crystal, space group, system, theory, remark, calculated band gap [eV], expt.
MnCoF₆, No. 148, -, revPBE0, not the ground state, 3.0, -
Sc₂Hf₂O₇, No. 12, at the lattice parameters of In₂Hf₂O₇, DD-r2SCANH, -, 7.2, -
BaBi₂S₄, No. 166, -, DFT-LDA, -, 0.8, -
RbBrF₂, No. 194, +1% biaxial strain parallel to (0001), hybrid DFT (HSE06), -, 4.7, -
Cs₂GeF₂Cl₄, No. 139, at 3 GPa, hybrid DFT (HSE06), -, 4.2, -
NbMoCN, No. 160, at 10 GPa, DFT (r2SCAN), -, 0.0, -
LiRbTe, No. 216, -, hybrid DFT (HSE06), -, 2.9, -
Sc3CuO6, P-1, +3% biaxial strain in the (010) plane, DFT (r2SCAN), doubtful: two programs disagree under PBEsol, 0.8, -
V₆Mo₃TiCr₂, No. 71, -, DFT (r2SCAN), -, 0.0, -
bismuth selenobromide (BiSeBr), No. 11, -, B3LYP, -, 2.3, BiSeBr (Pnma): band gap 1.5 eV (experimental value quoted from Springer Materials)
InPOTeSe₂, No. 1, -, DD-RSH-CAM, -, 2.7, -
HfMo₂Se₂Te₄, No. 187, -, rVV10, -, 0.0, -
Al₄AsBi₃, No. 25, -, hybrid DFT (HSE06), -, 0.4, -
orthorhombic lanthanum yttrium oxide, No. 62, -1.2% biaxial strain parallel to (001), GW (G₀W₀@PBEsol), -, 7.4, -
rock-salt CsBr, Fm-3m, -, HSE06@PBE, -, 5.6, CsBr (Pm-3m): band gap 7.3 eV
MoNi₂P₂, No. 164, -, mBEEF, -, 0.0, -
K₂CdCl₂Br₂, No. 139, -, PBE0, -, 4.8, -
In₃Al₂P₃Sb₂, No. 44, -, DFT (r2SCAN), -, 0.5, -
4H-tin(IV) sulfide, No. 186, -, HSE06+D3(BJ), -, 2.2, "band gap 2.22 eV (4-layer polytype, optical absorption)"
YAlN₂, No. 156, -1.5% biaxial strain parallel to (101̄0), DD-RSH-CAM, -, 3.2, -
WHf2S5Te, P3m1, -, sX-LDA, -, 0.0, -
Hf₃Ge, No. 221, -, hybrid DFT (HSE06), -, 0.0, "Hf3Ge (P42/n): band gap 0 eV (metallic, no gap)"
B1 magnesium selenide, -, "ε = -4.5% along [111], all other strain components zero", DD-r2SCANH, -, 3.1, "unstrained MgSe (zinc blende, F-43m): band gap 4.05 eV (300 K)"
LaScTa₂O₈, No. 5, at the lattice parameters of LaLuTa₂O₈, hybrid DFT (HSE06), -, 5.3, -